compound, space group, system, method, remark, mean atomic volume [Å³ per atom], expt.
AlSbSe2Te, P3m1, -, r2SCAN+D3(BJ), -, 25.5, -
BaSrHfS4, Cmmm, +0.5% biaxial strain in the (001) plane, HSE06 hybrid DFT, -, 26.9, -
NaCs2AsF6, Fm-3m, -, PET-MAD-S 1.6 (machine-learned potential), -, 17.4, -
Pb2AcNaS4, Cmme, -, DFT (PBEsol), -, 26.0, -
Ru3AlCo3, R3m, -2.4% uniaxial strain along [0001], SevenNet-0 (machine-learned potential), not the ground state, 12.5, -
Zn3GeS2Se2, Cmmm, -, r2SCAN meta-GGA, -, 18.3, -
Sr2CdH6, I4/mmm, -, r2SCAN meta-GGA, -, 12.9, -
Ni3CoHf4Si4, Pmm2, -, HISS, -, 16.1, -
C8H6Se2, P21/c, at a pressure of 1 GPa, rVV10, -, 11.3, -
Pt2NbSSe5, P3m1, -, r2SCAN+D3(BJ), -, 21.5, -
NiTaTiGe5, P4/mmm, -, r2SCAN meta-GGA, -, 15.6, -
Ta2RuPt, Cmmm, +1.6% uniaxial strain along [001], r2SCAN meta-GGA, -, 16.1, -
rutile NbO2, P42/mnm, -, SevenNet-l3i5 (machine-learned potential), -, 12.2, NbO2 (I41/a): volume = 11.68 Å³/atom (diffraction)
Si, -, -, optPBE-vdW, -, 20.6, volume = 20.02 Å³/atom (diffraction)
MgTaO3, Cmcm, -, DFT (PBEsol), -, 15.3, -
MgCd2ZnSe4, P1, -, DFT (PBEsol), -, 26.2, -
AuGaF5, P4/n, -, rVV10, -, 14.7, -
ZrHfO2Se2, Pmm2, at a pressure of 4 GPa, DFT (PBEsol), -, 18.8, -
MoWTa2N4, P3m1, -, DFT-LDA, -, 10.1, -
CuAg4Br5, R3m, -, PET-MAD-S 1.6 (machine-learned potential), -, 28.5, -
Hf2S3Te, C2/m, -, rev-vdW-DF2, -, 24.1, -
Ag3TeF8, C222, -, SevenNet-0 (machine-learned potential), -, 19.7, -
FeB, P-6m2, -, SCAN, -, 8.0, "FeB (Pnma): volume = 8.23 Å³/atom (300 K, diffraction)"
LuTaSe4, P2/c, at 1 GPa, PET-OMat-S (machine-learned potential), -, 24.4, -
Cd2BeS2Se, Imm2, -, r2SCAN meta-GGA, -, 22.3, -
HgF, I4/mmm, -, HSE06+D3, -, 19.2, volume = 18.25 Å³/atom (diffraction)
Xe, Fmmm, -, vdW-DF3-opt2, -, 62.7, -
In4Na4As3P, P1, -, DFT (PBEsol), -, 26.1, -
Pt3Cu2, R-3m, at 20 GPa, DFT (PBEsol), -, 12.8, -
In3Ru, P42/mnm, +0.5% [100] uniaxial strain, HSE06 hybrid DFT, -, 22.3, -
InAu4Sb3, Cmmm, -1.5% equibiaxial strain in (010), MACE-MPA-0 (machine-learned potential), -, 23.4, -
Sb4N6Se, Pnnm, -, SevenNet-0 (machine-learned potential), -, 21.3, -